Calculated properties

According to hybrid DFT (HSE06), Al4SrBaO8 (P-31m) has a theoretical widest gap near the Fermi level of 6.189 eV and a theoretical gap between filled and empty levels of 6.189 eV.
According to hybrid DFT (HSE06), Pb substituting for Na in juangodoyite Na2CuC2O6 (P21/c) (1 in 8) (remark: doubtful) has a theoretical widest gap near the Fermi level of 2.212 eV.
According to PBEsol+DMFT, Ca2Ni4ZnP3 (P-4m2) has a largest lasting moment of a d shell in the paramagnet of 0.093 μB and a largest instantaneous moment of a d shell of 0.986 μB.
According to PET-OMat-S (machine-learned potential), the (100) surface of FeBaP (P4/nmm) (9.5 Å film) has a surface energy of 0.71 J/m².
According to hybrid DFT (HSE06), Bi2CdK2Rb2 (R-3m) has a theoretical widest gap near the Fermi level of 0.857 eV and a theoretical gap between filled and empty levels of 0.857 eV.
At the DD-r²SCANH level, Ga4InP2As3 (I-4m2) shows a theoretical widest gap near the Fermi level of 1.568 eV and a theoretical gap between filled and empty levels of 1.568 eV.
According to HSE03, the (110) surface of Ni7Pd3 (C2/m) (10.4 Å film) has a magnetic moment of 0.74 μB per atom.
According to DFT (r2SCAN), europium hafnate (Fd-3m) has a density of states within about 0.4 eV of the Fermi level of 0.200 states/eV per atom, a spin polarisation near the Fermi level of 97.29 % and a largest spin moment on one atom of 6.067 μB.
According to PBEsol+SOC, the (001) surface of Pd2Co (Immm) (4.0 Å film) has a work function of 4.71 eV.
According to r²SCAN+SOC, the (110) surface of ZnLa2Ca (P4mm) (12.9 Å film) has a density of states within about 0.2 eV of the Fermi level of 1.114 states/eV per atom.
According to hybrid DFT (HSE06), a neutral N interstitial in YPdAl5 (P4/mmm) (28-atom cell, from the pure elements) (remark: doubtful: it includes the strain energy of another functional's geometry) has a formation energy of -0.69 eV.
At the HSE06+D3(BJ) level, a neutral missing Se atom (v_{Se}) in Sn2HfS3Se3 (R3) (36-atom cell) shows a theoretical widest gap near the Fermi level of 1.044 eV and a theoretical gap between filled and empty levels of 0.000 eV.
According to hybrid DFT (HSE06), the (100) surface of anti-K2NiF4-type K4OBr2 (12.8 Å film) has a surface energy of 0.18 J/m².
According to r²SCAN+rVV10, a sheet of SnGeS3 (P21/c) (1 layer) has an electron affinity of 3.63 eV.
According to DFT (LDA), the (11-20) surface of AgScTe2 (R3m) (4.2 Å film) has an ionization energy of 5.73 eV.
According to DFT (PBEsol), the (110) surface of ZrHf4C5 (I4/m) (10.3 Å film) has a work function of 3.76 eV.
According to hybrid DFT (HSE06), Hf at the Nb position (Hf_{Nb}) (site 2 of 4) in MoNb4CN4 (P3m1) (1 in 16) has a density of states within about 0.4 eV of the Fermi level of 0.169 states/eV per atom.
At the r²SCAN+rVV10 level, YNiGa2 (Cmcm) shows a volume of 16.9 Å³ per atom. Experiment gives YNiGa2 (Cmcm) a volume of 17.18 Å³/atom (diffraction).
At the PET-OMat-S (machine-learned potential) level, Sn4Ni2Pd (C2/m) shows a lowest optical phonon at the zone centre (negative if imaginary) of 70.48 cm⁻¹.
At the TM level, SnVO2 (R-3m) shows a density of states within about 0.4 eV of the Fermi level of 0.511 states/eV per atom, a spin polarisation near the Fermi level of 74.44 % and a largest spin moment on one atom of 1.766 μB.
At the DFT (PBEsol) level, the (110) surface of ScHfIr2 (P4/mmm) (4.4 Å film) (remark: doubtful) shows a density of states within about 0.2 eV of the Fermi level of 0.590 states/eV per atom.
According to DFT (r2SCAN), the (100) surface of disilicon carbide (I-4m2) (6.5 Å film) (remark: doubtful: the k-mesh, or the interpolation on it, may be too coarse) has a work function of 4.58 eV.
At the PET-MAD-S 1.6 (machine-learned potential) level, TaHf4Sb4 (I4/m) shows a volume of 24.5 Å³ per atom.
At the rVV10 level, CdSn2O2Br2 (C2/m) shows a lowest optical phonon at the zone centre (negative if imaginary) of 52.86 cm⁻¹.